First-principles data

[r²SCAN] CoFe₂Ge in F4̄3m, Mn_Fe center (next to 4 Co and 4 Fe), 1-in-16 replacement: cell length a = 5.694 Å, average distance from the dopant site to its 8 nearest neighbors = 2.497 Å, relative change in volume per atom = 0.257 %
[HISS] L12 PtFe₃, Hf_Fe center, 1-in-24 replacement (remark: doubtful: the cells may differ in a second way, such as a distortion that only some of them made, so their differences needn't come from the stated change): density of states N(E) averaged over approximately EF ± 0.4 eV = 0.304 states/eV per atom, spin polarization near EF = -36.36 %, net spin magnetization integrated over the cell = 73.35 μ_B, highest spin magnetic moment among all atomic sites = 3.467 μ_B
[PBEsol+DMFT] TaCo2 in Fd-3m, Pd substituting for Ta, 1 in 8: maximum long-time d-shell magnetic moment in the paramagnetic phase = 0.280 μ_B, largest equal-time local magnetic moment of any d shell = 1.482 μ_B
[MACE-MPA-0 (machine-learned potential)] Al₂Zr₅Sb in Fmmm, Pb_Sb center, 1-in-4 replacement: substitution energy E_sub = 1.37 eV
[HSE06+D3(BJ)] 1T-NbS₂, Au_Nb center, 1-in-9 replacement: density of states N(E) averaged over approximately EF ± 0.4 eV = 0.305 states/eV per atom
[r2SCAN+SOC] SnIn(001) in Pmmn, 13.4-Å-thick slab: surface energy σ = 0.30 J/m2
[HSE12+SOC] SnGaZnSb₃(010) in Imm2, 8.9-Å-thick slab (remark: doubtful: this k-mesh is coarse for a metal): ionization energy = 4.90 eV
[LDA] AlPSe₃ in R3, two-dimensional (2D) nanosheet, 2L: average electron effective mass = 0.20 m_0
[OFR2] HfSnS2Te2 in P3m1, neutral Sn vacancy (next to 6 S), 36-atom cell: density of states N(E) averaged over approximately EF ± 0.4 eV = 0.636 states/eV per atom
[r2SCAN+D3(BJ)-ATM] TiZr₅N₆ in P3̄m1, Nᵢ⁰ center, 36-site supercell, all Δμ = 0 relative to the elemental phases: defect formation enthalpy ΔHf = 2.87 eV
[MACE-MPA-0 (machine-learned potential)] TlRb₂Br₃ in Immm (remark: without LO-TO splitting): highest optical phonon frequency at Γ = 88 cm^-1
[r²SCAN] wurtzite InP in P63mc, Ru substituting for In, 1 in 24: substitution energy E_sub = 1.91 eV
[rVV10] Bi₂PbS₄ in R3̄m: calculated lowest direct bandgap = 0.623 eV
[optB88-vdW] Sn₂Zn₂NaK₃ in Pm, Ca_K center (site 3 of 3), 1-in-12 replacement: calculated E_gap (HOMO-LUMO) = 0.000 eV
[HISS] Mg₂GeO₄(010) in Pbam, 13.5-Å-thick slab: calculated lowest direct bandgap = 6.163 eV [measured: Mg2GeO4 (spinel, Fd-3m): optical gap 5.1 eV (film, spectroscopic ellipsometry)]
[HSE06] In₂Rh₃Mg(110) in P4/mmm, 9.0-Å-thick slab: calculated E_gap = 0.00 eV
[PET-OMat-S (machine-learned potential)] Zr2Ga in P63/mmc, (10-10) surface, 4.2 Å film: surface energy σ = 1.74 J/m2
[LDA] FeIn2Se4 in I-42m, (101) surface, 5.1 Å film: density of states N(E) averaged over approximately EF ± 0.2 eV = 0.793 states/eV per atom, spin polarization near EF = -99.99 %, highest spin magnetic moment among all atomic sites = 3.359 μ_B
[HSE06] Cd2Zn3SSe4 in C2, (100) surface, 18.2 Å film: calculated lowest direct bandgap = 1.691 eV
[TASK] Ba3HfSn2O9 in P-3m1, Bi substituting for Sn, 16.7% Bi: net spin magnetization integrated over the cell = 0.999 μ_B, highest spin magnetic moment among all atomic sites = 0.215 μ_B
[r2SCAN+rVV10] NiZnLaGe₂ in I4̄m2, In_Zn center, 1-in-5 replacement: density of states N(E) averaged over approximately EF ± 0.4 eV = 0.265 states/eV per atom
[r²SCAN] InHf₄N₃ in P6₃/mmc, C_N center (site 2 of 2), 1-in-18 replacement: density of states N(E) averaged over approximately EF ± 0.4 eV = 0.221 states/eV per atom
[LDA] Ir₃TiCa₂ in P6₃/mmc: density of states N(E) averaged over approximately EF ± 0.4 eV = 0.680 states/eV per atom
[SevenNet-0 (machine-learned potential)] ReKF₆ in R3̄m: volume per atom = 16.5 Å³ per atom
[rev-vdW-DF2] AlMn in Pm3̄m, Ni_Mn center, 1-in-16 replacement: density of states N(E) averaged over approximately EF ± 0.4 eV = 1.088 states/eV per atom, spin polarization near EF = -52.51 %, net spin magnetization integrated over the cell = 29.6 μ_B, highest spin magnetic moment among all atomic sites = 2.409 μ_B
[HSE06] CuAg₂ in P4/nmm: calculated E_gap = 0.00 eV
[r²SCAN] PdRuYSi₂ in I4̄m2, Ga_Si center, 1-in-10 replacement: density of states N(E) averaged over approximately EF ± 0.4 eV = 0.416 states/eV per atom
[LDA (VWN)] L12 Rh₃Nb, Pt_Rh center, dopant: Pt, 16.7% (remark: doubtful: the average over energy may be far from the value at the Fermi level itself, and can even change the other way): density of states N(E) averaged over approximately EF ± 0.4 eV = 0.608 states/eV per atom
[HSE06] antiperovskite SnY₃C: density of states N(E) averaged over approximately EF ± 0.4 eV = 0.380 states/eV per atom
[HSE06] n = 3 Ruddlesden–Popper Ti₃Sr₄O₁₀, In_Sr center (9-fold site), dopant: In, 25%: calculated largest energy gap near the Fermi level = 1.769 eV, calculated E_gap (HOMO-LUMO) = 0.000 eV [measured: Ti3Sr4O10 (I4/mmm): band gap 3.39 eV (film, 49.3 nm, in the basal plane, ellipsometry and reflectivity)]
[PBEsol] Co₂HfB₂ in I4/mmm: density of states N(E) averaged over approximately EF ± 0.2 eV = 0.387 states/eV per atom, G_VRH = 179.1 GPa, VRH Young's modulus = 439.2 GPa, C11 = 454.4 GPa, C12 = 188.2 GPa, C13 = 171.0 GPa
[SG4] PtNi2CuAl4 in P4mm, (110) surface, 8.2 Å film: density of states N(E) averaged over approximately EF ± 0.2 eV = 0.460 states/eV per atom